MgGeO3 (space group R-3), on the lattice of MnGeO3 / DFT-PBEsol / theoretical bandgap energy 3.5 eV [measured: unstrained MgGeO3 (Pbca): optical gap 5.68 eV (polycrystal, 295 K, diffuse reflectance)]
Si2CGe (space group P3m1), +3% biaxial strain in the (0001) plane, other dimensions held / DFT-PBEsol / theoretical bandgap energy 0.0 eV
KLiTaNbO6 (space group R3) / DFT-PBEsol / theoretical bandgap energy 2.6 eV
CaPbHf2O6 (space group Pmm2) / HSE06@PBE / theoretical bandgap energy 4.7 eV
ZnGeO3 ilmenite, at 3 GPa / DFT-PBE / theoretical bandgap energy 2.6 eV
CdZn3Se3Te (space group Cm) / HSE06@PBE / theoretical bandgap energy 1.2 eV
SnCSi14 (space group P-42m) / optB86b-vdW (remark: doubtful: the gap is so narrow that the bands may be crossed or inverted) / theoretical bandgap energy 0.1 eV
ordered Mg0.75Cd0.25O (space group Pm-3m), -1% biaxial strain in the (001) plane / HSE06@PBE / theoretical bandgap energy 2.6 eV